Calculated properties

| Crystal | Space group | Case | Method | Remark | Result | measured |
|---|---|---|---|---|---|---|
| AgSO4 | I-4 | (100) surface, 5.9 Å film | HSE06 hybrid DFT | - | computed energy band gap 0.00 eV | - |
| Cd3HgSe2S2 | Amm2 | - | MS2 | - | electron effective mass m* 0.07 m0 | - |
| hexagonal Zr2Fe3Ge | #194 | - | DFT (PBEsol) | - | density of electronic states g(E) within roughly 0.4 eV on either side of the Fermi level 0.675 states/eV per atom; electron spin polarization in an energy window around EF -10.73 %; largest atomic spin magnetic moment 1.614 Bohr magnetons | - |
| hexagonal Hf3Rh3Ni2B | #189 | neutral B on the Ni site (BNi), 27-atom cell | r2SCAN meta-GGA | - | mean outward relaxation of the nearest neighbours around the defect -0.062 Å; largest host-atom relaxation distance 0.117 Å | - |
| monoclinic NpSeO5 | #11 | - | sX-LDA | - | largest atomic spin magnetic moment 1.859 Bohr magnetons | - |
| orthorhombic HfTi5In6 | #71 | - | HSE06 hybrid DFT | - | density of electronic states g(E) within roughly 0.4 eV on either side of the Fermi level 0.515 states/eV per atom | - |
| monoclinic BaSrPtO3 | #12 | Cl on the O site (ClO) (site 2 of 3), 1 in 18 | DFT (PBEsol) | - | substitution energy 1.68 eV | - |
| La2PdGa10 | - | (101) film, about 13 Å thick (on the ordered crystal's own axes), with Al for the outermost Ga | HSE12s | - | electron work function 4.08 eV | - |
| monoclinic Ba2Mg2Ga | #15 | - | DFT (PBEsol) | - | formation energy from the elements -0.19 eV atom⁻¹ | - |
| monoclinic K2Sc2TeSeS2 | #8 | - | WC | doubtful: it includes the strain energy of another functional's geometry | ΔE_mix vs. C2/m KScTeS and C2/m KScSeS 5.176 meV/atom | - |
| YIn7 | Fm-3m | neutral In-on-Y antisite, 32-atom cell | DFT (PBEsol) | - | density of electronic states g(E) within roughly 0.4 eV on either side of the Fermi level 0.485 states/eV per atom | - |
| Sc4RuZnGa2 | R-3m | (10-10) surface, 6.7 Å film | BEEF-vdW | - | electron work function 3.70 eV | - |
| chalcopyrite ZnSiAs2 | #122 | - | DFT-LDA | - | formation energy from the elements -0.18 eV atom⁻¹ | formation enthalpy -92.9 kJ/mol |
| tetragonal SrCa2Au(110) surface | #99 | 10.6 Å film | DFT (PBEsol) | - | electron work function 2.78 eV | - |
| orthorhombic Sc2S3 | #70 | Co on the Sc site (CoSc) (site 2 of 2), 1 in 16 | DFT (PBEsol) | - | computed largest gap near EF 0.436 eV; computed HOMO-LUMO gap 0.436 eV | Sc2S3 (Fddd): optical gap 2.53 eV (at an unstated temperature, by diffuse reflectance, on a powder) |
| Ti7Sn4 | R-3m | (10-11) surface, 14.3 Å film | r2SCAN meta-GGA | - | electron work function 3.77 eV | - |
| trigonal Ba3CaRh2O9 | #164 | Al on the Rh site (AlRh), 1 in 4 | r2SCAN meta-GGA | - | substitution energy -3.90 eV | - |
| monoclinic Ba2AgB2S6 | #12 | - | r2SCAN meta-GGA | - | formation energy from the elements -1.21 eV atom⁻¹ | - |
| rhombohedral HfZr3Cr2Mn6 | #160 | - | DFT (PBEsol) | - | density ρ 8.749 g/cm³; mean distance to the closest neighbouring atom 2.548 Å; lattice parameter along the a axis 5.000 Å; unit cell dimension c 23.29 Å; mean Zr–neighbor distance (16 nearest neighbors) 2.917 Å; mean Hf–neighbor distance (16 nearest neighbors) 2.913 Å | - |
| Mg2LaPt2 | I4/mmm | (100) surface, 4.1 Å film | DFT-LDA | - | electron work function 3.64 eV | - |
| tetragonal NiCu6Al | #123 | Au on the Cu site (AuCu) (next to 2 Al, 8 Cu and 2 Ni), 1 in 24 | MACE-MPA-0 (machine-learned potential) | - | substitution energy 0.00 eV | - |
| orthorhombic Ba2SnTeS6 | #31 | - | r2SCAN meta-GGA | - | R at 589 nm 30.84 %; RI at 589 nm 3.467; extinction coefficient k at 589 nm 0.313; RI at 193 nm 1.923; extinction coefficient k at 193 nm 1.922 | - |
| monoclinic Ge3BiGaTe6 | #8 | neutral Cu interstitial (Cu_i), 33-atom cell, from the pure elements | r2SCAN meta-GGA | doubtful: it includes the strain energy of another functional's geometry | E_f 0.62 eV | - |
| Ti2IrPdCu2Al2 | P-4m2 | Fe substituting for Pd, 1 in 4 | MACE-MPA-0 (machine-learned potential) | - | substitution energy 0.73 eV | - |
| monoclinic Pd8Cu3(100) surface | #12 | 8.3 Å film | r2SCAN meta-GGA | - | computed energy band gap 0.00 eV | - |
| rock-salt NbC | - | Pt on the Nb site (PtNb), 1 in 27 | SevenNet-0 (machine-learned potential) | - | substitution energy 3.97 eV | - |
| tetragonal CdSe(001) surface | #136 | 8.6 Å film | HSE06 hybrid DFT | - | computed energy band gap 2.38 eV | bulk CdSe (phase not stated): band gap 1.7 eV (bulk macrocrystals) |
| monoclinic Cd2ZnWO6(010) surface | #14 | 5.5 Å film | r2SCAN meta-GGA | - | conduction band minimum below the vacuum level 3.99 eV | - |
| B2 ZrCo(110) surface | - | 6.7 Å film | PBEsol+DMFT | not the ground state | long-time d-shell moment in the paramagnet (maximum over sites) 0.370 Bohr magnetons; largest instantaneous d-electron local moment 1.515 Bohr magnetons; quasiparticle mass enhancement factor m*/mb 1.386 | - |
| orthorhombic NaLiTe(100) surface | #62 | 11.4 Å film | MACE-MPA-0 (machine-learned potential) | - | γ_surf 0.52 J/m² | - |
| monoclinic PbSnSSe | #10 | neutral native Pb interstitial (Pb_i), 32-atom cell | r2SCAN meta-GGA | - | largest host-atom relaxation distance 0.811 Å | - |
| hexagonal TiTa2AlC2 | #194 | neutral vacant C site (VC), 48-atom cell | DFT (PBEsol) | - | density of electronic states g(E) within roughly 0.4 eV on either side of the Fermi level 0.292 states/eV per atom | - |